First-principles data

rhombohedral germanium monotelluride, at 4.5 gigapascals
functional: r2SCAN
lowest zone-center optical phonon frequency (negative if imaginary): 87.43 cm^-1

TiMoNb3Ru5 (space group Pm, No. 6), +1% uniaxial deformation along [100]
functional: MACE-MPA-0 (machine-learned potential)
cell volume per atom: 16 Å^3/atom

MgZn7O8 (space group Pm, No. 6), +1.6% uniaxial deformation along [010], cell otherwise fixed
functional: HSE06+D4
computed VBM–CBM gap: 2.6 eV

RuN (ruthenium mononitride) (space group F-43m, No. 216)
functional: PBEsol
remark: without LO-TO splitting
highest Γ-point phonon frequency: 568 cm^-1

DyVPt2 (space group Pnma, No. 62)
functional: PBE
ΔHf: -0.8 eV per atom

Ga4Al4N7P (space group Cm, No. 8), +1.2% equibiaxial strain in (010)
functional: MACE-MPA-0+D3(BJ) (machine-learned potential)
cell volume per atom: 12 Å^3/atom

CoNi3Si4 (space group R3), +3% biaxial strain in the (0001) plane
functional: GFN1-xTB (tight binding)
remark: doubtful: it relaxed to a cell whose proportions differ from the given one's by over 8%
cell volume per atom: 13 Å^3/atom

Pb3NBi (space group Pm-3m, No. 221)
functional: PET-OMAD-S (machine-learned potential)
remark: without LO-TO splitting
highest Γ-point phonon frequency: 70 cm^-1

B2 VMn
functional: PBEsol
average electron speed at the Fermi level: 5.086 10⁵ m/s

2H-germanium, +2.4% equibiaxial strain in (0001)
functional: GFN1-xTB (tight binding)
ΔE vs. the undeformed cell: 11.86 meV atom⁻¹
mean in-plane stress σ∥ (positive = tensile): 3.049 GPa

wurtzite zinc(II) selenide
functional: LDA
modulus of rigidity (Hill average): 30.61 GPa
modulus of elasticity (Hill average): 80.32 GPa
elastic tensor component C11: 114.6 GPa
elastic tensor component C12: 54.49 GPa
elastic tensor component C13: 41.71 GPa
experiment: ZnSe (F-43m): shear modulus = 29.1 GPa; ZnSe (zincblende, F-43m): Young's modulus = 67 GPa

NbMnFe4 (space group P-6m2, No. 187), (0001) biaxial strain, ε∥ = +3%, ε⊥ = 0
functional: PBE
computed VBM–CBM gap: 0.0 eV

Y3AlSi6N8O6 (space group Cm, No. 8)
functional: PBE
remark: doubtful: it includes the strain energy of another functional's geometry
ΔHf: -2.0 eV per atom

Rb2KVO8 (space group I-42m, No. 121)
functional: MACE-MPA-0 (machine-learned potential)
remark: without LO-TO splitting
highest Γ-point phonon frequency: 883 cm^-1

PbSeO3, sheet, +1.5% biaxial strain in its plane
functional: LDA
electron affinity χ: 2.7 eV

SnGe4STe4 (space group R3m)
functional: rev-vdW-DF2
remark: doubtful
directional harmonic mean hole mass ⟨1/mh*⟩⁻¹: 0.180 m0